First-principles data

Calculations on GeSi2C2Sn (Cm, #8) (under uniaxial strain of +1.5% in the [010] direction) with optB88-vdW yield a density of states within about 0.2 eV of the Fermi energy of 0.040 states/eV per atom.
With GGA-PBEsol, we obtain for KCNTe (Pbcm, #57) an E_f of -0.14 eV/atom.
Calculations on CoSrOS (Pmmm, #47) with revPBE yield an E_f of -1.18 eV/atom.
With SevenNet-0 (machine-learned potential), we obtain for PtCo2RuSi8 (R3m, #160) (biaxially strained by -2% in the (0001) plane) a cell volume per atom of 14.0 Å^3/atom.
With r2SCAN meta-GGA, we obtain for AlGa2InSb4 (Pmm2, #25) (at p = 6 GPa) a computed band gap of 0.93 eV.
With GGA-PBEsol, we obtain for In3Ga2As5 (R3m) (-0.8% biaxial strain in the (11-20) plane) a cell volume per atom of 25.8 Å^3/atom.
Calculations on Na2Mn2AsSb (P4mm) (-2.25% biaxial strain in the (001) plane) with GGA-PBEsol yield a relative change in the (001) interplanar spacing of 1.734 %.
With r2SCAN meta-GGA, we obtain for TaTiBa2O6 (P4/mmm, #123) (biaxially strained by -0.75% in the (001) plane) a density of states within about 0.2 eV of the Fermi energy of 0.237 states/eV per atom.
With DFT-LDA, we obtain for Cs2Se (P63/mmc) (at 0.5 GPa) an electron band mass of 0.26 m_e.
Calculations on Sn2GeSi (P-4m2) (at 4.5 GPa) with r2SCAN+SOC yield a computed band gap of 0.35 eV.
With r2SCAN meta-GGA, we obtain for GaScN2 (P4/mmm, #123) (using the ScInN2 cell parameters) (remark: doubtful) a density of states within about 0.2 eV of the Fermi energy of 0.045 states/eV per atom.
Calculations on NiPtFe (P3m1, #156) (biaxially strained by +3% in the (0001) plane) with EAM (force field) yield a cell volume per atom of 12.5 Å^3/atom.
Calculations on Ga2In4As3Sb3 (C2, #5) (under uniaxial strain of -1.2% in the [001] direction) with r2SCAN meta-GGA yield a cell length a of 18.55 Å, a b of 6.233 Å, a unit cell dimension c of 6.109 Å, a crystallographic density Dx of 5.590 g cm⁻³, a mean distance to the closest neighbouring atom of 2.583 Å and a distance from gallium to the closest atom in its first coordination shell of 2.484 Å.
With GGA-PBE, we obtain for Ca2Rh3Co2B4 (Fmmm) an E_f of -0.51 eV/atom.
Calculations on NbWO4 (Cmmm, #65) ((001) in-plane biaxial strain of +4.5%, no out-of-plane cell relaxation) with GGA-PBEsol yield a density of states within about 0.2 eV of the Fermi energy of 0.513 states/eV per atom, an E_strained − E_unstrained of 86.71 meV/atom and a half-trace of the in-plane stress tensor (compression negative) of 24.32 GPa.
With r2SCAN+D3(BJ), we obtain for NaBiS2 (R-3m) (+1.6% biaxial strain in the (0001) plane) an E_strained − E_unstrained of 3.573 meV/atom and a half-trace of the in-plane stress tensor (compression negative) of 1.592 GPa.
When unstrained CsCdBr3 (P63/mmc) is measured, the optical gap is 4.1 eV (experimental value quoted from earlier work). Calculations on hexagonal cesium cadmium bromide (+2% [11-20] uniaxial strain, lateral dimensions fixed) with HSE06@PBE yield a computed band gap of 3.98 eV.
With RPBE, we obtain for Ni4Co2FeMn (Pmm2, #25) a density of states within about 0.2 eV of the Fermi energy of 0.846 states/eV per atom, an electron spin polarization in an energy window around EF of -42.05 % and a largest single-site spin moment (m_max) of 3.217 μ_B.
Calculations on Sr2RuSnO6 (I4/m) (+2.4% uniaxial strain along [100]) with GGA-PBE (remark: not the ground state) yield a density of states within about 0.2 eV of the Fermi energy of 0.349 states/eV per atom, an electron spin polarization in an energy window around EF of -99.45 %, a largest single-site spin moment (m_max) of 1.419 μ_B, an E_strained − E_unstrained of 3.043 meV/atom and a uniaxial stress (+ tensile, − compressive) of 3.648 GPa.
With GGA-PBEsol, we obtain for Sn2Ni3Sb2 (C2/m, #12) a cell volume per atom of 17.8 Å^3/atom.
Calculations on Mg4CaBaP4 (P2/m, #10) with HSE06 hybrid DFT yield a computed smallest direct gap of 1.984 eV.
With MACE-MPA-0 (machine-learned potential), we obtain for CoPtFeMn (P4mm, #99) a C44 of 117.0 GPa and a maximum zone-centre phonon frequency ω_max of the modelled cell of 253.0 cm⁻¹.
With GGA-PBEsol, we obtain for K5CuSb2 (R-3m) (+2.4% biaxial strain in the (0001) plane) a relative change in the (0001) interplanar spacing of -0.353 %.
With r2SCAN+rVV10, we obtain for cubic zinc hexafluorozirconate a cell volume per atom of 16.2 Å^3/atom.
In the lab, HgS (phase not stated) shows a formation enthalpy of -58.16 kJ/mol, or -0.3014 eV/atom (298 K). With PBE+D3, we obtain for HgS (mercury sulfide) (P6_3mc, #186) (remark: doubtful: it includes the strain energy of another functional's geometry) an E_f of -0.21 eV/atom.
With vdW-DF2, we obtain for ReVSe4 (P-6m2, #187) a net magnetization of 0.20 μ_B/atom.
With PBE+D3(BJ), we obtain for In8TeSSe6 (R3m, #160) (biaxially strained by -1% in the (0001) plane) a cell volume per atom of 29.4 Å^3/atom.
Calculations on Fe2CeDySi2 (P4mm, #99) (biaxially strained by +0.5% in the (001) plane) with PET-OMat-S (machine-learned potential) yield an E_strained − E_unstrained of 0.572 meV/atom and a half-trace of the in-plane stress tensor (compression negative) of 1.022 GPa.
With GGA-PBEsol, we obtain for Ca3BN3 (P4/mmm, #123) (under uniaxial strain of +0.75% in the [100] direction) (remark: doubtful) a harmonic mean of the directional hole effective masses of 0.609 m_e.
With GGA-PBEsol, we obtain for In3BP2As2 (Pm, #6) a mean B-site bond distance (CN = 4) of 2.193 Å.
Calculations on Ti3Nb5N8 (P2/m, #10) (under uniaxial strain of -3% in the [010] direction) with GGA-PBEsol yield an E_strained − E_unstrained of 10.09 meV/atom and a uniaxial stress (+ tensile, − compressive) of -10.35 GPa.
In experiments on TiAl (phase not stated), the band gap is 0 eV (metallic, no gap). Calculations on γ-titanium aluminide with GGA-PBEsol yield a computed band gap of 0.00 eV.